DFT results

cubic Hf1 O6 Sr2 Zr1 in Fm-3m by r2SCAN meta-GGA => lattice constant a 8.265 Å, density 6.363 g/cm³, mean distance to the nearest neighbour 2.233 Å
Sc4Co7Ge6 in Im-3m, +1.6% uniaxial strain along [111] by PET-OMAD-S (machine-learned potential) => volume 13.7 Å³/atom
monoclinic Ir1 O4 Ta1 in P2_1/c, at 5 GPa by r2SCAN meta-GGA => mean electron effective mass 0.84 m_e
monoclinic N4 Nb1 Ta1 Ti2 in P2/m by DFT-LDA => density of states within about 0.2 eV of the Fermi level 0.436 states/eV per atom
Zr6NiZn in Pm-3 by PET-OMat-S (machine-learned potential) => bulk modulus 94 GPa
Fe3ZnC in Pm-3m, -0.8% biaxial strain in the (001) plane by r2SCAN meta-GGA => density of states within about 0.2 eV of the Fermi level 0.761 states/eV per atom, spin polarisation near the Fermi level -61.29 %, largest spin moment on one atom 2.430 μB
tetragonal Al12 Mo1 Ti2 W1 in P4/mmm by PET-OMat-S (machine-learned potential) (remark: without LO-TO splitting) => highest zone-center phonon frequency 366 cm-1
WSSe in P-3m1, +1.2% uniaxial strain along [1-100] by GFN1-xTB (tight binding) (remark: without LO-TO splitting) => highest zone-center phonon frequency 423 cm-1; vs measured: WSSe (P3m1): highest zone-centre phonon = 422 cm⁻¹ (film, 1 layer, 10 K, Raman)